Simulation summary

Sc3S2 in R-3m, No. 166 was studied in r2SCAN (remark: the magnetic order is undecided), where its magnetic moment per atom equals 0.19 μB per atom.

calcite (calcium carbonate) was studied in r2SCAN+rVV10, where its cell volume per atom equals 12.1 Å^3/atom. In experiments on it, the volume is 12.20 Å³/atom (diffraction).

Within r2SCAN, Sc2PdAl(111) in Fm-3m, No. 225 is found to have an E_surf of 1.35 J m-2.

α-rubidium azide was studied in r2SCAN, where its magnetic moment per atom equals 0.00 μB per atom.

Sc3Ag4Al4(100) in Immm, No. 71 was studied in r2SCAN, where its E_surf equals 1.32 J m-2.

Within r2SCAN, HfSnNb2(PO4)6(01-12) in R3, No. 146 (remark: may be polar) is found to have an E_surf of 1.00 J m-2.

ScCo2 in Fd-3m was studied in r2SCAN, where its cell volume per atom equals 13.7 Å^3/atom. In experiments on ScCo2 (Fd-3m), the volume is 13.63 Å³/atom (diffraction).

Within r2SCAN, ScSb2 in I4/mcm is found to have a shear modulus of 21 GPa and a Young's modulus E of 57 GPa.

Within r2SCAN, Zr2CoCuSn2 in P-4m2, No. 115 is found to have a shear modulus of 75 GPa and a Young's modulus E of 188 GPa.

Cu2HgSiS4 in Pmn2_1, No. 31 was studied in r2SCANh, where its cell volume per atom equals 19.2 Å^3/atom.

Within r2SCAN, a dilute Mg solute in Ta2GaN in P63/mmc is found to have an enthalpy of dissolution per Mg atom of -0.27 eV, a ΔH_sol(Mg) at saturation of 0.55 eV and a lattice volume change per dissolved magnesium atom of -0.3 Å³.

Within r2SCAN, EuNb8O14 in Pbam, No. 55 (remark: the magnetic order is undecided) is found to have a maximum local moment m_max of 6.72 μ_B, a μ_0M_s of 0.29 T, an absolute value of the spin polarization at EF of 64 % and a lowest energy among non-FM spin configurations, referenced to FM of 0.0 meV per magnetic atom.

Within r2SCAN, YPdCu in Pmma is found to have a magnetic moment per atom of 0.00 μB per atom.

Within r2SCAN+rVV10, famatinite-type Cu3AsSe4 is found to have an elongation of the equilibrium crystal habit of 1, a flatness of the Wulff polyhedron of 1.04, a surface energy weighted by Wulff facet area fractions of 0.45 J m-2, an E_form (5 nm NP) of -0.104 eV/atom, a sphericity of the Wulff shape of 0.93 and an area fraction of {001} facets in the Wulff shape of 0.6 %.

Within r2SCAN+rVV10, PtIn7As8S32 in C2, No. 5 is found to have a cell volume per atom of 25.1 Å^3/atom.

Within r2SCAN, La10Bi8O27 in P1, No. 1 is found to have an incompressibility of 62 GPa.

Mn2TiS6 in P-3m1 was studied in r2SCAN+rVV10, where its cell volume per atom equals 18.6 Å^3/atom.

Sn6SiO8 in F-43m, No. 216 was studied in r2SCAN, where its incompressibility equals 42 GPa.

Within r2SCAN, Ti3Pd7(110) in C2/m, No. 12 is found to have an E_surf of 1.96 J m-2.

Within HSE06, AlNbO4 in Cm is found to have a magnetic moment per atom of 0.00 μB per atom.

BaIr2Ga2 in Fddd, No. 70 was studied in r2SCAN, where its density ρ equals 10.17 g/cm^3, its ΔE vs. competing phases equals -70 meV atom⁻¹, its cohesive energy Ec equals 5.04 eV/atom and its N(EF) equals 0.05 per eV per atom.

Within r2SCAN, K3Au4 in Cmcm, No. 63 is found to have a density ρ of 7.44 g/cm^3, a ΔE vs. competing phases of 22 meV atom⁻¹, a cohesive energy Ec of 2.65 eV/atom and a N(EF) of 0.23 per eV per atom.

CuHg3Cd8Te12 in P1, No. 1 was studied in r2SCAN+rVV10, where its incompressibility equals 44 GPa.

Within r2SCAN, pentatungsten trisilicide(211) in I4/mcm, No. 140 is found to have a work function φ of 4.58 eV.